PBEsol run on ordered Si₀.₅Sn₀.₃₇₅Ge₀.₁₂₅ in P4̄3m finished: atomic volume = 25.5 Å3/atom
PBE run on Au₄V in I4/m, (110)-oriented surface, film 9.2 angstroms in thickness finished: surface energy σ = 1.02 J/m^2
HSE06@PBE run on ZrSSe in P3m1 finished: calculated VBM–CBM gap = 1.25 eV; vs expt.: ZrSSe (alloy, P-3m1): band gap 1.32 eV (optical absorption)
LDA run on MnTe₂ in Pa3̄, tellurium-site sulfur, 1 in every 16 substituted finished: lattice parameter along the a axis = 6.170 Å, mean dopant-site bond length (CN = 3) = 2.368 Å, volume change per atom = -2.039 %
PBE run on ordered Ba₀.₇₅Sr₀.₂₅Pb in Cm finished: mass density = 6.686 g/cm³, mean nearest-neighbour distance = 3.402 Å, lattice parameter along the a axis = 10.63 Å, cell parameter along the b axis = 9.655 Å, c = 6.958 Å, interaxial angle β in the conventional cell = 112.4 °
PBE+D3 run on rock-salt InN (remark: doubtful) finished: density of states within about 0.2 eV of the Fermi energy = 0.017 states/eV per atom
PBEsol run on Sc2InN3 in Immm finished: atomic volume = 11.7 Å3/atom
PBEsol run on Zr4MoC5 in R-3m finished: density of states within about 0.4 eV of the Fermi energy = 0.261 states/eV per atom
PBEsol run on Ir₃RuO₈ in Cmmm finished: density of states within about 0.4 eV of the Fermi energy = 0.485 states/eV per atom
revPBE run on ZnSiO₃ in C2/m, (100)-oriented surface, film 19.9 angstroms in thickness (remark: doubtful: it includes the strain energy of another functional's geometry) finished: surface energy σ = 1.46 J/m^2
PBEsol run on ordered Mg₀.₅Cd₀.₂₅Zn₀.₂₅O in P4mm, (110)-oriented surface, film 11.0 angstroms in thickness finished: E_vac − E_VBM = 4.65 eV
r²SCAN run on AuLiF₆ in R3̄, gold-site cadmium, 1 in every 4 substituted (remark: doubtful) finished: mean dopant-site bond length (CN = 6) = 2.059 Å, volume change per atom = 0.608 %
PET-OMAD-S (machine-learned potential) run on CuTi in Pnma finished: atomic volume = 13.8 Å3/atom; vs expt.: CuTi (P4/mmm): volume 14.08 Å³/atom (diffraction)
PBEsol run on ordered AlP₀.₅As₀.₅ in P3m1, neutral phosphorus monovacancy, 36-atom host supercell finished: average outward relaxation of the first-neighbor shell around the defect = -0.223 Å, largest displacement magnitude among host-lattice atoms = 0.563 Å
PBEsol run on NbNiO₄ in P2/c, (001)-oriented surface, film 7.5 angstroms in thickness finished: magnetic moment per atom = 0.17 μB per atom
PBE+D3(BJ) run on Rb₄HCl₃ in P4/mmm, (110)-oriented surface, film 12.9 angstroms in thickness finished: CBM depth below vacuum = 0.84 eV
HSEsol run on ordered Ga₀.₅Al₀.₅As₀.₅Sb₀.₅ in P3m1, (112̄0)-oriented surface, film 6.3 angstroms in thickness finished: CBM depth below vacuum = 4.53 eV
HSE06 run on Pb3SSeTe in I4mm, (100) surface, 6.5 Å film finished: calculated VBM–CBM gap = 0.90 eV
PBEsol run on tetragonal HfH₂, neutral hafnium monovacancy, 48-atom host supercell finished: density of states within about 0.4 eV of the Fermi energy = 0.201 states/eV per atom
PBEsol run on Al2In2PAs3 in Pm finished: frequency of the highest optical mode at Γ in the computed cell = 388.1 cm^-1, In₄PAs₃–Al₄PAs₃ mixing energy (Pm endmembers as reference) = 8.553 meV atom⁻¹
RPBE run on ordered In₀.₂Ga₀.₈Sb in R3m, (112̄0)-oriented surface, film 6.6 angstroms in thickness (remark: doubtful: it includes the strain energy of another functional's geometry) finished: surface energy σ = 0.34 J/m^2
r²SCAN run on Hf₄CN₂ in I4/mmm, nitrogen-site boron, 1 in every 10 substituted (remark: doubtful) finished: ΔE_sub = 2.60 eV
PBE run on Ge₄Si₃C in P3m1 finished: density of states within about 0.4 eV of the Fermi energy = 0.100 states/eV per atom
SCAN run on ordered HgS₀.₅Se₀.₅ in P4̄m2, neutral selenium monovacancy, 32-atom cell, chemical potentials of the pure elements (remark: doubtful: it includes the strain energy of another functional's geometry) finished: defect formation enthalpy ΔHf = 1.37 eV